First-principles data

Formula; Symmetry; System; experiment; Theory; Result
Bi₂GeTe₄; -; 2D form; -; PBEsol; "lattice constant a 4.289 Å; mean distance to the nearest neighbour 3.002 Å; height between the outermost atoms 10.92 Å"
barium titanate; Amm2; +1% isotropic strain within the (001) plane; "BaTiO3 (Amm2): a = 3.99, b = 5.669, c = 5.682 Å (diffraction, on the paper's own axes); unstrained BaTiO3 (P4mm): density = 6.02 g/cm³ (300 K)"; PBE; "lattice constant a 4.022 Å; lattice constant b 5.866 Å; lattice constant c 5.832 Å; density 5.629 g/cm³; mean distance to the nearest neighbour 2.070 Å; shortest distance from O to its first shell of neighbours 1.848 Å"